Calculated properties

crystal & symmetry & method & result & lab value \\
\hline
tetragonal ScPt9Al2 & P4/mmm, tetragonal & r2SCAN & per-atom electron population of the occupied Sc(3d) states 1.9; centre of gravity of the occupied Sc 3d states with respect to the Fermi energy -3.10 eV; per-atom electron population of the occupied Pt(5d) states 9.0; centre of gravity of the occupied Pt 5d states with respect to the Fermi energy -3.56 eV; per-atom electron population of the occupied Al(3p) states 2.1; centre of gravity of the occupied Al 3p states with respect to the Fermi energy -5.05 eV & - \\
monoclinic BaPd3Si2 & C2/m, monoclinic & r2SCAN & cell volume per atom 19.1 Å³ per atom & - \\
monoclinic CsSrHgI5 & C2/c, monoclinic & r²SCAN+rVV10 & E_hull 52 meV atom⁻¹; energy of cohesion 2.61 eV/atom; mass density 4.57 g cm⁻³; formation energy per atom including spin-orbit coupling -1.262 eV/atom & - \\
cubic Bi2MgS4 & Fd-3m, cubic & r²SCAN shifted to the HSE06 gap+SOC & n_∞ 3.02; clamped-ion dielectric permittivity ε(∞) 9.14; n(589 nm) 3.66; energy at which direct absorption first reaches 1 per micrometre 2.30 eV; calculated onset–gap separation (E_onset − E_gap) 0.57 eV; energy at which direct absorption first reaches 10 per micrometre 2.38 eV & - \\
spinel Ni2GeO4 & - & r²SCAN+U & bulk modulus B 208 GPa & bulk modulus = 203 GPa \\
monoclinic C2H4N4O3S & P21/c, monoclinic & HSE06 & calculated min. direct gap 4.38 eV; calculated SOC-corrected band gap 4.38 eV & - \\
FeAs2O7 & C2 & HSE06 & calculated min. direct gap 0.63 eV & - \\
monoclinic K4CuAgSb2 & C2/m, monoclinic & r²SCAN+rVV10 & average QTAIM atomic volume of K 24.0 Å3; average QTAIM atomic volume of Cu 27.8 Å3; average QTAIM atomic volume of Ag 34.3 Å3; average QTAIM atomic volume of Sb 50.7 Å3 & - \\
monoclinic HfCoZn11 & C2/m, monoclinic & r2SCAN & unscreened plasma frequency 4.17 eV; square root of the mean-square Fermi velocity 5.31 ×10⁵ m/s; electrical resistivity times electron MFP 17.5 ×10⁻¹⁶ Ω m²; plasma frequency along the direction where it is lowest 3.68 eV; highest plasma frequency ω_p in any direction 4.84 eV; ρλ product along the best axis 14.2 ×10⁻¹⁶ Ω m² & - \\
tetragonal EuVO4 & I41/a, tetragonal & r²SCAN shifted to the HSE06 gap & RI at 589 nm (polarization ⊥ c) 2.31; n (E ∥ c, λ = 589 nm) 2.19 & - \\
cubic YOF & F-43m, cubic & HSE06 & calculated min. direct gap 7.57 eV; calculated SOC-corrected band gap 7.51 eV & YOF (R-3m): band gap = 7.2 eV (powder) \\
ZnIn2GeO6 & R3 & r2SCAN & electron density-of-states effective mass 0.22 m_0; CB effective density of states at room temperature 2.5e+18 per cm³; energy of the next conduction band above the lowest one 3.66 eV; effective mass of holes 2.9 m_0; valence band DOS mass 5.9 m_0; effective DOS N_v (T = 300 K) 3.6e+20 per cm³ & - \\
tetragonal HoCoC & P42/mmc, tetragonal & r2SCAN & total mag. moment w/o 4f contribution 0.00 μB per formula unit & - \\
monoclinic CaLa2Te4 & P2/m, monoclinic & r²SCAN+rVV10 & pressure coefficient of the band gap dE_g/dP -95.6 meV/GPa; calculated derivative of the band gap with respect to ln V 3.12 eV; calculated hydrostatic deformation potential of the lowest direct gap (dE/d ln V) 3.12 eV; bulk modulus (K) 32.6 GPa & - \\
monoclinic CaZnAs & C2/m, monoclinic & r2SCAN & shortest Zn–As bond length 2.55 Å; shortest Ca–As bond length 2.89 Å & - \\
Tl2ReCl6 & Fm-3m & r²SCAN+rVV10 & avg. spin mag. moment per Re (own + induced) 3 μ_B & - \\